hafnium niobium molybdenum sulfide HfNbMo2S8 (P-6m2) by r2SCAN+D3(BJ) -> formation energy -1.2 eV/atom
Co2CuAl4 (R-3m) by r2SCAN -> elastic constant C33 270.9 GPa, elastic constant C44 83.28 GPa, Poisson's ratio (Hill average) 0.244, longitudinal speed of sound in a polycrystal 7.177 km/s, transverse speed of sound in a polycrystal 4.179 km/s, elastic Debye temperature 587.9 K
GeH3Br (Cmc2_1) by LDA -> hole mass (harmonic mean over directions) 0.844 m_e
IrSnS4 (P2/m) by HSE06+D3(BJ) (remark: without LO-TO splitting) -> highest zone-center phonon 384 cm-1
GeBi6Te10 (R-3m) by r2SCAN+D3(BJ) -> lattice constant a 4.366 Å, lattice constant c 104.8 Å, density 7.494 g/cm³, mean distance to the nearest neighbour 3.069 Å, shortest distance from Bi to its first shell of neighbours 3.054 Å, longest distance from Bi to its first shell of neighbours 3.265 Å [expt.: a = 4.357, c = 101.911 Å (trigonal, XRD), density 7.769 g/cm³ (trigonal, calculated from lattice parameters)]
Y3GeN (Pm-3m) by PET-OMat-S (machine-learned potential) -> volume 21 Å³/atom
titanium molybdenum germanide Ti2MoGe6 (C222), under biaxial strain of -0.5% in the (001) plane by HSE06 -> computed band gap 0.0 eV
CTe2 (Pbcn) by LDA -> hole mass (harmonic mean over directions) 0.458 m_e
ordered Cs0.25Rb0.75GdO2 (R-3m) by MACE-MPA-0 (machine-learned potential) -> lowest optical phonon at the zone centre (negative if imaginary) 57.77 cm⁻¹
lanthanum bismuth arsenide La2BiAs (P4/mmm), 0.5 GPa by AM05 -> density of states within about 0.2 eV of the Fermi level 0.121 states/eV per atom
Ta3Nb4 (I4/mmm) by r2SCAN -> elastic constant C33 266.9 GPa, elastic constant C44 40.40 GPa, Poisson's ratio (Hill average) 0.382, longitudinal speed of sound in a polycrystal 4.569 km/s, transverse speed of sound in a polycrystal 1.996 km/s, elastic Debye temperature 255.9 K
rock-salt YN (Fm-3m), +1.6% biaxial strain in the (110) plane by GW (G0W0@r2SCAN) -> computed smallest direct gap 1.254 eV [expt.: unstrained YN (Fm-3m): smallest direct gap 1.45 eV (powder, optical absorption edge)]
rubidium rhodium sulfide RbRhS2 (R3m), constrained to the CsRhS2 lattice by HSE06 -> computed smallest direct gap 2.395 eV
MgCu2-type PuAl2 by HISS (remark: not the ground state) -> spin polarisation near the Fermi level 79.22 %, largest spin moment on one atom 5.176 μB
4H-GeC (P63mc), -3% uniaxial strain along [0001] by PBEsol -> volume 12 Å³/atom
4H-zinc monosulfide, strained +3.6% in shear between [0001] and [1-100] by vdW-DF2 -> electron effective mass 0.14 m_e [expt.: unstrained ZnS (phase not stated): electron mass 0.28 m_e (300 K)]